DFT results

At the PBE+D3(BJ) level, triclinic VAsO5 (P-1) (+3% biaxial strain in the (001) plane) shows an a of 6.091 angstrom, a lattice constant b of 6.531 angstrom, a c lattice constant of 6.642 angstrom, a density of 3.070 g/cm³, a mean nearest-neighbor separation of 1.681 angstrom and a shortest center-to-vertex distance in the V coordination polyhedron of 1.562 angstrom.
At the PBEsol level, alpha-quartz SiO2 (+2% uniaxial strain along [0001]) shows an a of 4.953 angstrom, a c lattice constant of 5.562 angstrom, a density of 2.534 g/cm³, a mean nearest-neighbor separation of 1.621 angstrom, a shortest center-to-vertex distance in the Si coordination polyhedron of 1.621 angstrom and a d_max from Si to its first coordination shell of 1.625 angstrom. Experimentally, unstrained SiO2 (α-quartz, P3121) has a = 4.913, c = 5.405 Å. Experimentally, unstrained SiO2 (β-quartz (low-temperature, trigonal), P3121) has a density of 2.65 g/cm³ (298 K).
According to PBEsol, MnP-type FeP (Pnma) (+1% biaxial strain in the (010) plane) has an a of 5.154 angstrom, a lattice constant b of 2.979 angstrom, a c lattice constant of 5.773 angstrom, a density of 6.506 g/cm³, a mean nearest-neighbor separation of 2.219 angstrom and a shortest center-to-vertex distance in the P coordination polyhedron of 2.219 angstrom. Measurements on FeP (orthorhombic MnP-type, Pnma) find a = 5.203, b = 3.108, c = 5.802 Å (Pnma setting, powder X-ray diffraction, on the paper's own axes). Measurements on unstrained FeP (MnP type, Pnma) find a density of 6.07 g/cm³ (298 K).
According to PBEsol, cubic Mg-Nb compound MgNb3 (Pm-3n) has an a of 5.226 angstrom, a density of 7.051 g/cm³, a mean nearest-neighbor separation of 2.690 angstrom, a shortest center-to-vertex distance in the Nb coordination polyhedron of 2.613 angstrom and a d_max from Nb to its first coordination shell of 3.200 angstrom.